monoclinic SnSSe in C2/m, free-standing 2D crystal, number of layers: 2 by HSE06@PBE => computed band gap 1.54 eV; vs lab value: SnSSe (alloy, P-3m1): band gap = 1.59 eV (nanostructure, diffuse reflectance)
tetragonal Zn$_2$GeO$_4$ in I$\bar{4}$2d, neutral Li interstitial, 28-site supercell by PBEsol => largest shift of a host atom 0.247 Å
monoclinic YScCl$_2$ (yttrium scandium chloride) in P2/m, free-standing 2D crystal, thickness 1 layer by PBE+D3(BJ) => formation energy -1.50 eV per atom
trigonal ordered CdSe$_{0.5}$Te$_{0.5}$ in P3m1 by PBE => lattice constant a 4.537 Å, lattice constant c 7.423 Å
orthorhombic ordered Si$_{0.5}$Sn$_{0.5}$(001) surface in Pmma, H-capped slab of thickness 12.2 Å by PBE+D3(BJ)+SOC (remark: doubtful: it includes the strain energy of another functional's geometry) => surface energy relative to the bulk and H2 molecules 1.028 J/m²
trigonal TaWC (tantalum tungsten carbide) in P3m1, substitutional O on the C site, 1/9 substitution by r²SCAN => density of states within about 0.4 eV of the Fermi level 0.382 states/eV per atom
orthorhombic ordered NbW$_{0.5}$Mo$_{0.5}$Se$_4$ in Pmm2 by LDA => density of states within about 0.4 eV of the Fermi level 0.421 states/eV per atom
rhombohedral TiNbRu$_4$Al$_2$ intermetallic in R$\bar{3}$m, neutral Nb on the Al site, 32-site supercell by PBEsol (remark: doubtful) => density of states within about 0.4 eV of the Fermi level 0.300 states/eV per atom